First-principles data

At the r2SCAN level, Li6BrCl5 [C2/m, No. 12] shows a volume of 17.4 Å3/atom. According to r2SCAN, uranium vanadium boride (UVB4) [Pbam, No. 55] has a volume of 10.1 Å3/atom. According to r2SCAN, the Ba-Mg-In-Al compound BaMgInAl2 [Imm2, No. 44] has a volume of 26.5 Å3/atom. Experiment gives NiF2 (P42/mnm) a volume of 11.12 Å³/atom (diffraction). According to r2SCAN+U, PdF2-type nickel fluoride has a volume of 10.1 Å3/atom. According to r2SCAN, potassium gold hydride (KAuH3) [I4/mmm, No. 139] has a volume of 14.4 Å3/atom. At the r2SCAN level, K2In2B2P4O16(OH)2 [P-1, No. 2] shows a volume of 12.0 Å3/atom. At the r2SCAN+rVV10 level, C7H10CuN2O6 [P-1, No. 2] shows a volume of 8.7 Å3/atom. At the r2SCAN+rVV10 level, Rb2PtCl4F2 [I4/mmm, No. 139] shows a volume of 24.0 Å3/atom. At the r2SCAN+rVV10 level, US2Br2 [C2/m] shows a volume of 29.6 Å3/atom. At the r2SCAN level, the Ca-La compound Ca2La [C2/m, No. 12] shows a volume of 41.4 Å3/atom. At the r2SCAN level, Sr2InTeO6 [P2_1/c, No. 14] shows a volume of 13.9 Å3/atom. According to r2SCAN+rVV10, rubidium thallium uranium chloride (RbTl2UCl8) [P2/m, No. 10] has a volume of 32.8 Å3/atom. According to r2SCAN+rVV10, (H3O)2SnF6·2H2O [P2_1/c, No. 14] has a volume of 10.0 Å3/atom. At the r2SCAN+rVV10 level, strontium calcium iodide (SrCaI4) [P2/m, No. 10] shows a volume of 43.0 Å3/atom. According to r2SCAN+rVV10, BaPtAuBiSb [P2_1/m, No. 11] has a volume of 26.0 Å3/atom. At the r2SCAN+rVV10 level, Sr2PbI6 [C2/m] shows a volume of 44.5 Å3/atom. At the r2SCAN level, KAg3Cd(CN)6 [P312] shows a volume of 19.9 Å3/atom. According to r2SCAN, the Y-Pt-Al compound YPt4Al3 [R-3m, No. 166] has a volume of 16.8 Å3/atom. According to r2SCAN, sodium uranium tantalum nitride (Na3U2TaN6) [C2/m, No. 12] has a volume of 13.9 Å3/atom. According to r2SCAN, the Zn-In compound Zn4In [Cmcm, No. 63] has a volume of 16.8 Å3/atom. According to r2SCAN, the Hf-Zr-In compound Hf2Zr3In [Pmc2_1, No. 26] has a volume of 22.7 Å3/atom. According to r2SCAN, RbTl2Rh3F12 [R-3m] has a volume of 16.2 Å3/atom. According to r2SCAN, lithium thallium platinum fluoride (LiTlPtF6) [P-31c, No. 163] has a volume of 16.3 Å3/atom. According to r2SCAN+rVV10, KNbOBr2Cl2 [C2] has a volume of 25.8 Å3/atom.